DFT results

When LiKTe2 (space group Pnma, No. 62) is calculated with r²SCAN+rVV10, the computed bandgap is 0.93 eV.
When K3AuGe4 (space group Pmmn) is calculated with r²SCAN+rVV10, the volume per atom is 29.6 Å3/atom. In experiments on it, the volume is 30.13 Å³/atom (diffraction).
When the (10-11) facet of alpha-Ti is calculated with DFT (r2SCAN), the work function is 3.97 eV. Experimentally, Ti (hcp, P63/mmc) has a work function of 4.17 eV (298.15 K).
We ran r²SCAN+rVV10, under hydrostatic pressure on Zn2SeS (space group P3m1) and found that its bulk modulus from hydrostatic compression is 73 GPa.